Computed values

Calculations on MoN₂ (P6₃/mmc) with PET-OMAD-S (machine-learned potential) yield an elastic tensor component C44 of 199.5 GPa, a ν (Hill average) of 0.256, a speed of sound (longitudinal, polycrystalline) of 8.768 km/s, a transverse wave speed cT in a polycrystalline solid of 5.021 km/s and a θD from the mean sound velocity of 789.8 K. Calculations on BiTaO4 (Cmmm) (started as P2/m) with MACE-MPA-0 (machine-learned potential) yield a total-energy difference E − E_Cmmm of 0.00 meV per atom. Calculations on In3Ga2AlP6 (Cm) (+2% uniaxial strain along [100]) with PET-MAD-S 1.6+D3(BJ) (machine-learned potential) yield a volume of 23 Å^3/atom. With DFT-PBE, we obtain for Hf₂O₆Sn (I4/mmm) a calculated band gap of 1.6 eV. With DFT-r2SCAN, we obtain for ordered Ta₁.₅Nb₁.₅Si₂ (Amm2) (-1.6% biaxial strain parallel to (001)) a calculated band gap of 0.0 eV. With DFT-r2SCAN, we obtain for Mg2ZnO3 (P-3m1) (-1.6% uniaxial strain along [0001]) a static dielectric constant ε0 of 13. With DFT-PBEsol, we obtain for O₆Pb₂SnZr (P4/mmm) an a-axis lattice constant of 4.124 Å, a unit-cell parameter c of 8.163 Å, a density ρ of 8.615 g/cm^3 and an average nearest-neighbor distance of 2.211 Å. With PBE+D3(BJ), we obtain for PPbSbSn (R3m) a formation energy of 0.1 eV/atom. With DFT-PBEsol, we obtain for N₃NbTa₂ (Pmm2) (+1% strain applied along the [010] axis) a volume of 11 Å^3/atom. With DFT (LDA), we obtain for AlCl₂Pd₃Zr₂ (I-4m2) (0.5 GPa) a density of states within about 0.2 eV of the Fermi energy of 0.554 states/eV per atom. Calculations on orthorhombic InLaO₃ (+0.75% strain applied along the [010] axis) with HSE06@PBE yield a calculated minimum direct band gap of 4.015 eV. With DFT (LDA), we obtain for ordered CsSnCl₁.₅Br₁.₅ (Cm) a G_VRH of 10.66 GPa, an aggregate Young's modulus Y (VRH) of 28.34 GPa, a ν (Hill average) of 0.330, a speed of sound (longitudinal, polycrystalline) of 3.185 km/s, a transverse wave speed cT in a polycrystalline solid of 1.605 km/s and a θD from the mean sound velocity of 165.2 K. Calculations on Al₂AsInSb₂ (Imm2) with DFT-PBEsol (remark: without LO-TO splitting) yield a highest-frequency Γ mode without LO–TO splitting of 335 cm-1. With MACE-MPA-0 (machine-learned potential), we obtain for AuCuSn₈ (C222) a volume of 25 Å^3/atom. Calculations on Al₂H₈KTl (Cmmm) with DFT-HSE06 yield a calculated band gap of 2.1 eV. Calculations on IrAgCuAl9 (P4mm) with DFT-PBEsol yield an a-axis lattice constant of 3.928 Å, a unit-cell parameter c of 11.75 Å, a density ρ of 5.555 g/cm^3 and an average nearest-neighbor distance of 2.731 Å. Calculations on Mo₂S₈VW (Pmm2) (-0.75% biaxial strain parallel to (100)) with DFT-PBE yield a density of states within about 0.4 eV of the Fermi energy of 0.244 states/eV per atom. With PBE+D3(BJ), we obtain for SSe₃TaW (P3m1) a formation energy of -0.7 eV/atom. Calculations on W2Mo2Se7Te (Pm) (-1% biaxial strain in the (001) plane) with PBE+D3(BJ) yield a first-shell Mo bond distance (max.) of 2.530 Å and an out-of-plane strain normal to (001) of 0.424 %. Calculations on CrKLaO₃ (C2) (+1.6% biaxial strain parallel to (001)) with DFT-PBEsol yield a volume of 15 Å^3/atom. With DFT-PBE, we obtain for AlIn₅P₆ (Pm) an electron effective mass m* of 0.07 m₀. With PBE+D3(BJ), we obtain for anti-Ruddlesden-Popper Ca4Sb2O (I4/mmm) an electron effective mass m* of 0.19 m₀. Calculations on CuGeMgO₆Sn (R3) with DFT (LDA) yield a density of states within about 0.2 eV of the Fermi energy of 0.405 states/eV per atom, a near-EF spin polarization of -100 % and a maximum local spin moment of 0.614 Bohr magnetons. With DFT-PBEsol, we obtain for rutile O₂Ti (+1.5% strain applied along the [110] axis) a ⟨ε⊥⟩ of -0.173 %. With r2SCAN+D3(BJ), we obtain for ordered W₀.₅Mo₀.₅S₀.₂₅Se₁.₇₅ (Pm) a directionally averaged hole effective mass (harmonic mean) of 0.867 m₀. Calculations on AlMg (P-6m2) with MEAM (force field) yield a volume of 20 Å^3/atom. Calculations on O₂Zr (Pca2₁) with DFT-PBE yield a calculated minimum direct band gap of 3.979 eV. Measurements on O2Zr (monoclinic, P21/c) find a smallest direct gap of 5.3 eV (electron energy loss spectroscopy). With DFT-PBE, we obtain for ordered Sn₀.₂₅Si₀.₇₅O₂ (Cmmm) (atomic ordering with Cmmm symmetry) a volume of 9 Å^3/atom. With PET-OMAD-S (machine-learned potential), we obtain for ordered Ta₀.₅Nb₁.₅CN (Pmm2) (+1% biaxial strain parallel to (001)) a ΔE vs. the undeformed cell of 4.205 meV per atom and an average of the two in-plane principal stresses (tension taken as positive) of 6.068 GPa. With DFT-PBE, we obtain for BCo (Cmcm) (+2.4% strain applied along the [100] axis) a first-shell B bond distance (max.) of 2.153 Å and a ⟨ε⊥⟩ of -0.733 %. With MACE-MPA-0+D3(BJ) (machine-learned potential), we obtain for AlN₃ScY (P3m1) a minimum optical phonon frequency ω_min at the Γ point (imaginary modes negative) of 140.8 cm-1. Calculations on C₂SiTi (P3m1) (+1% biaxial strain parallel to (0001)) with PET-OMat-S (machine-learned potential) yield a ΔE vs. the undeformed cell of 2.137 meV per atom and an average of the two in-plane principal stresses (tension taken as positive) of 2.821 GPa.